Calculated properties

Heusler Pd2HfIn; r2SCAN0; enthalpy of formation: -0.89 eV atom⁻¹
rock-salt silver bromide; B3LYP; enthalpy of formation: -0.52 eV atom⁻¹; vs experiment: formation enthalpy -99.2 kJ/mol (298 K)
Re2P in Pnma; MS2; isotropic modulus of rigidity: 204 GPa; isotropic Young's modulus: 506 GPa; Poisson's ratio of a randomly oriented polycrystal: 0.242; stiffness matrix element C11: 693 GPa; stiffness matrix element C12: 222 GPa; stiffness matrix element C13: 207 GPa
RbCu2VS4 in Ama2; PBE; lattice parameter a: 7.532 Å; unit-cell parameter b: 18.718 Å; lattice parameter c: 5.432 Å; vs experiment: a = 7.382, b = 18.187, c = 5.413 Å (293 K, diffraction, on the paper's own axes)
rhodium germanide in Pnma; B3LYP; atomic volume: 15.8 Å³/atom; vs experiment: volume 15.01 Å³/atom (diffraction)
zinc selenide; PBEsol; lattice parameter a: 5.634 Å; vs experiment: a = 5.667 Å (zinc blende, 300 K)
rock-salt CaO in Fm-3m; PBEsol; optical permittivity ε_opt: 3.86; vs experiment: electronic permittivity 3.27
uranium nitride in Fm-3m; MACE-MPA-0 (a learned potential that was trained on PBE), at its own relaxed structure and not DFT's; enthalpy of formation: -1.30 eV atom⁻¹; vs experiment: formation enthalpy -294.8 kJ/mol (NaCl type, 298 K)
xenotime thulium phosphate; PBE0 (remark: without LO-TO splitting); highest Γ-point phonon frequency: 1083 cm⁻¹; vs experiment: highest zone-centre phonon 1061 cm⁻¹ (295 K, micro-Raman)
9R-BaRuO3 in R-3m; HSE06; Ru spin moment: 1.03 μ_B
filled skutterudite LaOs4Sb12; r2SCAN; lattice parameter a: 9.371 Å; vs experiment: a = 9.303 Å (X-ray diffraction)
lead germanate in P3; r2SCANh; lattice parameter a: 10.270 Å; lattice parameter c: 10.710 Å; vs experiment: a = 10.19, c = 10.624 Å (diffraction)
α-bismuth telluride; r2SCAN+D3; bulk modulus: 29 GPa; vs experiment: bulk modulus 37.4 GPa (at room temperature)
ZnCr2Se4 in Fd-3m; MS2; atomic volume: 20.6 Å³/atom
hcp Sc in P63/mmc; revPBE; Sc spin moment: 0.28 μ_B
Fe2BP3O12 in P63/m; optB86b-vdW; lattice parameter a: 8.019 Å; lattice parameter c: 7.457 Å; vs experiment: a = 8.035, c = 7.416 Å (293 K, diffraction)